Simulation summary

DFT-r2SCAN gives monoclinic PbSn<sub>2</sub>HgS<sub>4</sub> (No. 10) a D(E) averaged from about 0.2 eV below to about 0.2 eV above E<sub>F</sub> of 0.164 states/eV per atom.

DFT-PBEsol gives tetragonal Fe<sub>3</sub>B<sub>2</sub> (No. 127) (pressure: 3 GPa) a D(E) averaged from about 0.2 eV below to about 0.2 eV above E<sub>F</sub> of 0.827 states/eV per atom, a spin polarisation near the Fermi level of -26.11 %, a maximum atom-resolved spin moment of 1.783 Bohr magnetons, a magnetocrystalline anisotropy energy (MAE, easy axis positive) of -0.018 meV atom⁻¹, a uniaxial magnetocrystalline anisotropy constant K<sub>u</sub> (positive for easy axis) of -0.353 MJ/m³ and a μ<sub>orb</sub> of the most magnetic element of 0.035 Bohr magnetons.

DFT-PBEsol gives tetragonal Nb<sub>5</sub>Mn<sub>4</sub>Ru (No. 123) ((001) in-plane biaxial strain of +3%) (remark: doubtful: the average over energy may be far from the value at the Fermi level itself, and can even change the other way) a D(E) averaged from about 0.2 eV below to about 0.2 eV above E<sub>F</sub> of 0.611 states/eV per atom.

MS-PBEl predicts that tetragonal Ca<sub>2</sub>InBi<sub>5</sub> (No. 139) has a D(E) averaged from about 0.2 eV below to about 0.2 eV above E<sub>F</sub> of 0.502 states/eV per atom.

DFT-r2SCAN gives tetragonal Ag<sub>5</sub>Cu<sub>2</sub> (No. 139) a D(E) averaged from about 0.2 eV below to about 0.2 eV above E<sub>F</sub> of 0.272 states/eV per atom, a Hill-averaged shear modulus G<sub>H</sub> of 32.30 GPa, a VRH Young's modulus of 88.55 GPa, a single-crystal elastic constant C11 of 157.5 GPa, a single-crystal elastic constant C12 of 76.25 GPa and a single-crystal elastic constant C13 of 107.7 GPa.

DFT-PBEsol predicts that Ru2B3 (P63/mmc) (at 5 GPa) has a D(E) averaged from about 0.2 eV below to about 0.2 eV above E<sub>F</sub> of 0.195 states/eV per atom.

DFT-HSE06 gives tetragonal AuCuPS<sub>4</sub> (No. 82) a D(E) averaged from about 0.2 eV below to about 0.2 eV above E<sub>F</sub> of 0.413 states/eV per atom.

DFT (LDA) predicts that orthorhombic TiNbCo<sub>5</sub>Pt (No. 25) has a D(E) averaged from about 0.2 eV below to about 0.2 eV above E<sub>F</sub> of 0.940 states/eV per atom.

MGGAC predicts that orthorhombic ZrV<sub>2</sub>N (No. 65) has a D(E) averaged from about 0.2 eV below to about 0.2 eV above E<sub>F</sub> of 0.918 states/eV per atom and a Fermi-surface average of v<sub>F</sub> of 2.158 10⁵ m/s.

BLYP predicts that tetragonal TiTaNiCu<sub>2</sub> (No. 129) (-3.6% (110) biaxial strain, out-of-plane dimension fixed) has a D(E) averaged from about 0.2 eV below to about 0.2 eV above E<sub>F</sub> of 0.612 states/eV per atom, a total energy per atom referenced to zero strain of 47.59 meV atom⁻¹ and a mean biaxial stress (tension positive) of -16.33 GPa.

rMS-RPBEl predicts that orthorhombic Nb<sub>3</sub>Al<sub>4</sub> (No. 71) has a D(E) averaged from about 0.2 eV below to about 0.2 eV above E<sub>F</sub> of 0.524 states/eV per atom.

PBEsol+U gives TlCoF6 (R-3) (remark: doubtful: the average over energy may be far from the value at the Fermi level itself, and can even change the other way) a D(E) averaged from about 0.2 eV below to about 0.2 eV above E<sub>F</sub> of 0.487 states/eV per atom.

DFT-PBEsol gives Co7Sn (Fm-3m) (on the lattice of Rh7Sn) a D(E) averaged from about 0.2 eV below to about 0.2 eV above E<sub>F</sub> of 1.820 states/eV per atom, a spin polarisation near the Fermi level of -75.63 % and a maximum atom-resolved spin moment of 1.988 Bohr magnetons.

DFT-PBEsol predicts that tetragonal Ca<sub>2</sub>IrNi<sub>3</sub>P<sub>4</sub> (No. 115) has a D(E) averaged from about 0.2 eV below to about 0.2 eV above E<sub>F</sub> of 0.564 states/eV per atom.

mBEEF gives orthorhombic Ti<sub>2</sub>W<sub>2</sub>Co<sub>2</sub>NiPt (No. 65) (+1% (001) biaxial strain, out-of-plane dimension fixed) a D(E) averaged from about 0.2 eV below to about 0.2 eV above E<sub>F</sub> of 0.897 states/eV per atom.

DFT-HSE06 predicts that cubic tantalum monoboride (TaB) (No. 225) has a D(E) averaged from about 0.2 eV below to about 0.2 eV above E<sub>F</sub> of 0.142 states/eV per atom, a Hill-averaged shear modulus G<sub>H</sub> of 173.3 GPa, a VRH Young's modulus of 428.5 GPa, a single-crystal elastic constant C11 of 598.8 GPa, a single-crystal elastic constant C12 of 106.4 GPa and a single-crystal elastic constant C44 of 136.6 GPa.

PBEsol+SOC gives hexagonal AgNiS<sub>2</sub> (No. 194) (remark: doubtful) a D(E) averaged from about 0.2 eV below to about 0.2 eV above E<sub>F</sub> of 0.608 states/eV per atom.

M11-L predicts that tetragonal Ni<sub>4</sub>BGe (No. 123) has a D(E) averaged from about 0.2 eV below to about 0.2 eV above E<sub>F</sub> of 0.491 states/eV per atom.

r2SCAN+rVV10 gives NbWCu2Rh2 (Imm2) a D(E) averaged from about 0.2 eV below to about 0.2 eV above E<sub>F</sub> of 0.958 states/eV per atom.

optPBE-vdW predicts that tetragonal ZrNiGe (No. 129) (pressure: 15 GPa) has a D(E) averaged from about 0.2 eV below to about 0.2 eV above E<sub>F</sub> of 0.477 states/eV per atom.

r2SCAN-L predicts that trigonal Hf<sub>2</sub>Mo<sub>3</sub>N<sub>4</sub> (No. 164) has a D(E) averaged from about 0.2 eV below to about 0.2 eV above E<sub>F</sub> of 0.458 states/eV per atom.

optB86b-vdW gives NiZn2Al (P63/mmc) a D(E) averaged from about 0.2 eV below to about 0.2 eV above E<sub>F</sub> of 0.259 states/eV per atom.

DFT-PBEsol gives tetragonal Pt<sub>5</sub>GeP (No. 123) (using the Pt<sub>5</sub>SnP cell parameters) a D(E) averaged from about 0.2 eV below to about 0.2 eV above E<sub>F</sub> of 0.464 states/eV per atom.

DFT-PBEsol gives L12 LaSn3 (Pm-3m) a D(E) averaged from about 0.2 eV below to about 0.2 eV above E<sub>F</sub> of 0.653 states/eV per atom, a Fermi-surface average of v<sub>F</sub> of 6.268 10⁵ m/s, a Hill-averaged shear modulus G<sub>H</sub> of 32.13 GPa, a VRH Young's modulus of 82.43 GPa, a single-crystal elastic constant C11 of 92.62 GPa and a single-crystal elastic constant C12 of 48.44 GPa. Experiment gives it a Young's modulus of 64 GPa (nanoindentation), a C11 of 70.5 GPa (295 K, inelastic neutron scattering) and a C12 of 42 GPa (295 K, inelastic neutron scattering).